First-principles data

Within DFT-HSE06, MnRuP (manganese ruthenium phosphide) (P-62m) (remark: not the ground state) is found to have a cell volume per atom of 13 Å^3/atom. Within DFT-r2SCAN, YCuZnGe2 (yttrium copper zinc germanide) (I4mm) is found to have a cell volume per atom of 18 Å^3/atom. Sr2MgH6 (strontium magnesium hydride) (P-3m1) was studied in DFT-HSE06 (remark: doubtful), where its hole effective mass mh* harmonically averaged over directions equals 0.846 m₀. Within DFT-PBEsol, Ga4Al3As7 (gallium aluminum arsenide) (R3) (at a pressure of 4 GPa) is found to have an average electron effective mass of 0.33 m₀. Within HSE06+D3, In6 S3 Se2 Te1 (P3m1) is found to have a calculated smallest valence-to-conduction band gap at the same k-point of 0.803 eV and a median photon energy hν for optical transitions of 5.415 eV. Within DFT-PBEsol, YAgTeSe (P2/m) is found to have a calculated electronic band gap of 0.2 eV. intermetallic CoAuAgSn2 (P3m1) (FM) was studied in DFT-PBEsol, where its electronic density of states near the Fermi level (within about 0.4 eV) equals 0.459 states/eV per atom and its maximum site-projected spin moment equals 0.053 μB. Mo6AlSi (P4/mmm) was studied in PET-OMAD-S (machine-learned potential) (remark: doubtful: the cell is unstable against strain in DFT), where its elastic tensor component C11 equals 213.7 GPa, its elastic tensor component C12 equals 249.6 GPa, its elastic tensor component C13 equals 226.0 GPa, its elastic tensor component C33 equals 240.2 GPa and its elastic tensor component C44 equals 69.63 GPa. Cu2ZnTiS4 (copper zinc titanium sulfide) (I-4) was studied in DFT-HSE06, where its incompressibility equals 75 GPa. C12H14Ru (P212121) was studied in PET-OMAD-S+D3(BJ) (machine-learned potential), where its cell volume per atom equals 8 Å^3/atom. In experiments on it, the volume is 8.68 Å³/atom (100 K, diffraction). Within DFT (LDA), Ba1 Nb1 O6 Sr1 Ta1 (F-43m) is found to have an electronic density of states near the Fermi level (within about 0.2 eV) of 0.242 states/eV per atom. Within DFT-PBEsol, NaLi2CrF6 (sodium lithium chromium fluoride) (R-3) (lattice fixed to that of NaLi2MoF6) is found to have a magnetic moment of 0.3 μ_B/atom. Within DFT-PBEsol, Rb2TiBr4I2 (C2/m) is found to have a cell volume per atom of 34 Å^3/atom. Within r2SCAN+D3(BJ), Ga7 In1 S1 Se7 (P3m1) (at a pressure of 6 GPa) is found to have an average electron effective mass of 0.34 m₀. BaRuO4 (I41/a) was studied in MS1 (remark: not the ground state), where its average electron effective mass equals 1.95 m₀. Within DFT-r2SCAN, TiCoNiZn (F-43m) is found to have a cell volume per atom of 12 Å^3/atom.